| Compound | Symmetry | Functional | Volume [Å³/atom] | expt. |
|---|---|---|---|---|
| S1 Zn1 | Pa-3 | r2SCAN meta-GGA | 18.1 | S1 Zn1 (8-layer polytype, P63mc): volume 19.71 Å³/atom (diffraction) |
| B24 Co35 Mg1 Y12 | Cmmm | r2SCAN meta-GGA | 10.9 | - |
| B6 O12 W1 | R-3 | r2SCAN meta-GGA | 10.6 | - |
| Ba1 O6 Sr1 Te1 Zn1 | F-43m | r²SCAN+rVV10 | 12.9 | - |